Calculated properties

HSEsol predicts that Ca5(BO3)3F (space group Cm) has a theoretical bandgap of 5.99 eV.

r2SCANh predicts that RDP (RbH2PO4) (space group I-42d) has a formation energy from the elements of -1.96 eV/atom. Measurements on it find a formation enthalpy of -1562.9 kJ/mol (298 K).

BEEF-vdW predicts that cubic ScN has a volume per atom of 11.5 Å³/atom. Measurements on it find a volume of 10.94 Å³/atom (diffraction).

r2SCAN0 gives AlSb a formation energy from the elements of -0.36 eV/atom. Experimentally, it has a formation enthalpy of -50.2 kJ/mol (zincblende, 300 K).

r2SCAN+D3 gives Sr2AlNbO6 (space group Fm-3m) a unit cell dimension a of 7.764 Å. Measurements on it find a = 7.779 Å (295 K, X-ray powder diffraction).

r2SCAN0 gives OsO4 (space group C2/c) a unit cell dimension a of 9.426 Å, a cell parameter along the b axis of 4.486 Å, a lattice constant c of 8.580 Å and a β of 116.46 °.

G0W0@PBE predicts that Tl2CdSnSe4 (space group I-42m) (structure from r2SCAN with the rVV10 vdW correction) has a theoretical smallest direct band-gap energy E_g,dir of 1.37 eV. In experiments on it, the band gap is 1.39 eV (optical).

r2SCAN, corrected for spin-orbit coupling predicts that L12 Fe3Pt (space group Pm-3m) has a formation energy from the elements of -0.15 eV/atom.

GGA-PBEsol gives Ba (space group Im-3m) a volume per atom of 58.1 Å³/atom. Experiment gives it a volume of 62.50 Å³/atom (5 K, diffraction).

r2SCAN+D3 gives antifluorite Mg2Pb a unit cell dimension a of 6.781 Å. In experiments on it, a = 6.84 Å (fluorite type).

B3LYP gives orthorhombic PdSe2 (remark: it relaxed far from the starting structure) a theoretical smallest direct band-gap energy E_g,dir of 2.62 eV.

HSE predicts that orthorhombic CaCl2 (space group Pnnm) has a theoretical smallest direct band-gap energy E_g,dir of 6.85 eV. Experiment gives it a band gap of 10.5 eV (single crystal, XPS and quantum yield).

B3LYP gives ThOTe (space group P4/nmm) (remark: it relaxed far from the starting structure) a formation energy from the elements of -2.94 eV/atom.

PBE+D3 gives (NH4)6Sb4(SO4)3F12 (space group P3) a volume per atom of 10.5 Å³/atom.

r²SCAN gives X2-Y2SiO5 (space group C2/c) a high-frequency dielectric constant of 3.29. Measurements on it find an electronic permittivity of 3.12 (middle principal value, infrared generalized ellipsometry).

vdW-DF2 gives YbPO4 (space group I41/amd) a magnetic moment of 0.17 Bohr magnetons per atom.